Formula, Space group, Case, observed, Method, Remark, Result
GeSb2SeTe3, -, "sheet, uniaxial strain ε_yy = +2.4%, y in-plane and ⊥ shortest lattice vector", -, PBEsol, doubtful, ionization energy 5.7 eV
wurtzite InN, -, -1% (11-20) biaxial strain, -, GFN1-xTB (tight binding), -, lowest optical phonon frequency at Γ (imaginary shown as negative) 66.80 cm⁻¹
ordered GaSb0.75P0.25, "P-43m, cubic", -, -, PET-OMAD-S (machine-learned potential), -, volume per atom 26 Å³/atom
K2SnWO6, Fm-3m, -, -, r2SCAN, doubtful, hole effective mass (harmonic mean over directions) 1.424 m_0
TiWSi4, Amm2, "-3.6% biaxial strain in the (001) plane, other dimensions held", -, r2SCAN, doubtful, strain energy 47.06 meV/atom
Ti2NbCo4Al5, Pm, -2.25% biaxial strain in the (100) plane, -, PBEsol, -, volume per atom 13 Å³/atom
bct Sn, I4/mmm, -, "bulk modulus = 56.65 GPa (body-centered tetragonal, high-pressure phase, extrapolated to zero pressure, diamond anvil XRD)", PBE, -, bulk elastic modulus 46 GPa
ScAlN2, P4/mmm, -1% biaxial strain in the (110) plane, -, PBE, doubtful, mean electronic dielectric constant ε_∞ 9.281
wurtzite ZnS, P63mc, -, "band gap = 3.91 eV (2H, 2 K, gap at Gamma)", HSE06@PBE, -, calculated bandgap 3.2 eV
KCu4Se3, "P4/mmm, tetragonal", -, -, PBE, -, density of states N(E) averaged over approximately E_F ± 0.2 eV 0.408 states/eV per atom
ordered Sr0.875Ca0.125HfO3, "Pm-3m, cubic", -, -, PBEsol+U, -, calculated bandgap 3.7 eV
SrZrPd2P2, "R3m, rhombohedral", -, -, PET-OMat-S (machine-learned potential), -, volume per atom 21 Å³/atom
ordered W0.125Mo0.875N, "P-6m2, hexagonal", uniaxial strain ε = +1% along [0001], -, PBEsol, -, density of states N(E) averaged over approximately E_F ± 0.4 eV 0.399 states/eV per atom; strain energy 2.185 meV/atom; uniaxial stress (tension positive) 7.041 GPa
In2CO, "R-3m, rhombohedral", -, -, LDA, -, density of states N(E) averaged over approximately E_F ± 0.2 eV 0.197 states/eV per atom; average Fermi velocity 5.037 10⁵ m/s
YLuO3, P-3m1, -, -, PBEsol, -, lattice parameter along the a axis 3.584 Å; unit-cell parameter c 11.42 Å; theoretical density 8.155 g/cm^3; avg. NN distance r_NN 2.225 Å; minimum first-shell coordination distance d_min of Lu 2.144 Å; longest Lu bond length in the first coordination shell 2.490 Å
RePt9, "P-6m2, hexagonal", -, -, PET-OMat-S (machine-learned potential), -, VRH shear modulus G 47.40 GPa; Hill-averaged Young's modulus 133.9 GPa; C11 326.8 GPa; C12 226.8 GPa; C13 203.0 GPa; C33 371.3 GPa
Hf2RuN3, "P-3m1, trigonal", -, -, SevenNet-l3i5 (machine-learned potential), -, lowest optical phonon frequency at Γ (imaginary shown as negative) -274.9 cm⁻¹
SnWO5, "Pm, monoclinic", +2.25% (010) biaxial strain, -, rSCAN, -, hole effective mass (harmonic mean over directions) 2.012 m_0
NdPd2As2, "I4/mmm, tetragonal", -, -, PBE, -, magnetization M 0.7 μB/atom
moissanite-6H (SiC), -, "12 GPa, starting geometry P63mc (variant 2)", -, PW91, doubtful: it includes the strain energy of another functional's geometry, enthalpy H with P63mc (form 1) taken as zero -0.060 meV/atom
Ti4AgCu3, Amm2, "+2% biaxial strain in the (001) plane, other dimensions held", -, PBEsol, -, density of states N(E) averaged over approximately E_F ± 0.2 eV 0.627 states/eV per atom; strain energy 9.987 meV/atom; mean biaxial stress (tension positive) 5.539 GPa
CdInAlO4, "Imma, orthorhombic", +2.4% (001) biaxial strain, -, PET-OMat-S (machine-learned potential), -, strain energy 6.473 meV/atom; mean biaxial stress (tension positive) 3.345 GPa
ZrWSe5, I4mm, at 6 GPa, -, MACE-MPA-0 (machine-learned potential), -, volume per atom 26 Å³/atom
LiScSTe, "Pmm2, orthorhombic", -, -, PET-OMat-S (machine-learned potential), -, volume per atom 23 Å³/atom
wurtzite BN, -, -, -, PBE, -, lowest optical phonon frequency at Γ (imaginary shown as negative) 471.7 cm⁻¹
LiMgPdSn, "F-43m, cubic", -, -, PBEsol, without LO-TO splitting, highest phonon wavenumber at q = 0 (without LO–TO splitting) 351 cm⁻¹
SnSe2, "I4/m, tetragonal", -, "SnSe2 (trigonal, P-3m1): density = 6.01 g/cm³", PBEsol, -, theoretical density 4.973 g/cm^3; avg. NN distance r_NN 2.687 Å; lattice parameter along the a axis 13.76 Å; unit-cell parameter c 3.904 Å; mean bond length between the Se site and its 3 nearest neighbours 2.710 Å
RhCo3, "P-6m2, hexagonal", -, -, PET-OMat-S (machine-learned potential), -, heat of formation 0.0 eV per atom
O3-NaRhO2, R-3m, +1.5% biaxial strain in the (0001) plane, unstrained NaRhO2 (R-3m): volume = 10.75 Å³/atom (diffraction), PBE, -, volume per atom 11 Å³/atom
SnGeSi6, R3m, +3.6% biaxial strain in the (0001) plane, -, PBE, -, lattice strain Δd/d_0 of the (0001) planes -1.429 %
In3Bi, "Fm-3m, cubic", -, -, r2SCAN, -, density of states N(E) averaged over approximately E_F ± 0.2 eV 0.522 states/eV per atom
HfWO5, I4mm, at 8 GPa, -, r2SCAN, -, volume per atom 18 Å³/atom